First-principles data

- NaV₂O₅ [Pmmn, orthorhombic]: HSEsol unit cell dimension a 3.561 Å, b-axis length 11.136 Å, c lattice constant 4.829 Å [experiment: a = 3.611 Å (X-ray diffraction, on the paper's own axes)]
- hexagonal Laves phase GdRu₂: r²SCAN unit cell dimension a 5.260 Å, c lattice constant 8.964 Å [experiment: a = 5.276, c = 8.904 Å (MgZn2 type (C14))]
- SrO₂ [I4/mmm, tetragonal]: optB88-vdW unit cell dimension a 3.543 Å, c lattice constant 6.725 Å [experiment: a = 5.03 Å (CaC2 type, larger face-centred tetragonal cell)]
- Ga₄SnSe₇ [Pc, monoclinic]: GGA-PBE unit cell dimension a 7.731 Å, b-axis length 6.839 Å, c lattice constant 13.337 Å, angle between the a and c axes 106.23 deg [experiment: a = 7.577, b = 6.666, c = 13.023 Å (293 K, X-ray diffraction, on the paper's own axes)]
- LaPd2As2 [I4/mmm]: r2SCANh unit cell dimension a 4.341 Å, c lattice constant 10.324 Å
- α-ThSi2-type LaSi₂: r2SCANh unit cell dimension a 4.415 Å, c lattice constant 13.488 Å [experiment: a = 4.3, c = 13.84 Å]
- Na₂SrGeS₄ [R3c, rhombohedral]: PBE0 unit cell dimension a 23.743 Å, c lattice constant 6.961 Å [experiment: a = 23.543, c = 6.946 Å (296 K, diffraction)]
- Mn₃Sn [P6₃/mmc, hexagonal]: BLYP unit cell dimension a 5.684 Å, c lattice constant 4.418 Å [experiment: a = 5.676, c = 4.531 Å (Powder XRD of crushed crystals)]
- antiferroelectric KCN: r²SCAN unit cell dimension a 4.208 Å, b-axis length 6.079 Å, c lattice constant 5.283 Å [experiment: a = 4.192 Å (5 K, neutron powder diffraction, on the paper's own axes)]
- Sc₅Sn₃ [P6₃/mcm, hexagonal]: AM05 unit cell dimension a 8.355 Å, c lattice constant 6.005 Å [experiment: a = 8.35, c = 6.055 Å (diffraction)]
- Bi₂Hg₃S₂Cl₈ [C2/m, monoclinic]: optB86b-vdW unit cell dimension a 13.047 Å, b-axis length 7.432 Å, c lattice constant 9.319 Å, angle between the a and c axes 117.26 deg [experiment: a = 12.938, b = 7.383, c = 9.261 Å (on the paper's own axes)]
- orthorhombic Mo₂C: B3LYP unit cell dimension a 4.736 Å, b-axis length 6.071 Å, c lattice constant 5.254 Å [experiment: a = 4.731 Å (powder XRD, on the paper's own axes)]
- Cr₅B₃ [I4/mcm, tetragonal]: rev-vdW-DF2 unit cell dimension a 5.414 Å, c lattice constant 9.910 Å [experiment: a = 5.46 Å (Cr5B3 type)]
- Cs₂CdSn₃Se₈ [P2₁2₁2₁, orthorhombic]: PBE+D3 unit cell dimension a 7.956 Å, b-axis length 12.600 Å, c lattice constant 18.529 Å [experiment: a = 7.934, b = 12.734, c = 18.539 Å (293 K, diffraction, on the paper's own axes)]
- ilmenite (FeTiO₃): r2SCANh unit cell dimension a 5.065 Å, c lattice constant 14.055 Å [experiment: a = 5.088, c = 14.18 Å (ilmenite, 298 K, neutron diffraction)]
- GdScS₃ [Pnma, orthorhombic]: GGA-PBE unit cell dimension a 7.068 Å, b-axis length 9.552 Å, c lattice constant 6.430 Å [experiment: a = 7.036, b = 9.457, c = 6.383 Å (diffraction, on the paper's own axes)]
- Sr₂CdGe₂OS₆ [P-42₁m, tetragonal]: revTPSS unit cell dimension a 9.687 Å, c lattice constant 6.229 Å [experiment: a = 9.573 Å (tetragonal)]
- hexagonal close-packed Y: optB86b-vdW unit cell dimension a 3.616 Å, c lattice constant 5.609 Å [experiment: a = 3.651, c = 5.747 Å (diffraction)]
- tetragonal PdS: r2SCAN-L unit cell dimension a 6.511 Å, c lattice constant 6.677 Å [experiment: a = 6.443, c = 6.623 Å (tetragonal)]
- WB₄ [P6₃/mmc, hexagonal]: revPBE unit cell dimension a 2.968 Å, c lattice constant 11.032 Å
- CaPtO₃ [Cmcm, orthorhombic]: HSEsol unit cell dimension a 3.096 Å, b-axis length 9.832 Å, c lattice constant 7.253 Å [experiment: a = 3.126, b = 9.92, c = 7.351 Å (on the paper's own axes)]
- paraelectric SbSI [Pnma, orthorhombic]: r2SCAN+D4 unit cell dimension a 8.712 Å, b-axis length 4.091 Å, c lattice constant 10.299 Å [experiment: a = 8.533, b = 4.104, c = 10.142 Å (powder, 300 K, synchrotron XRD, on the paper's own axes)]
- A15 Mo₃Ga: rev-vdW-DF2 unit cell dimension a 4.943 Å [experiment: a = 4.939 Å (40 K, diffraction)]
- 1T-VCl₂: vdW-DF3-opt2 unit cell dimension a 3.462 Å, c lattice constant 5.824 Å [experiment: a = 3.601, c = 5.835 Å (CdI2 type)]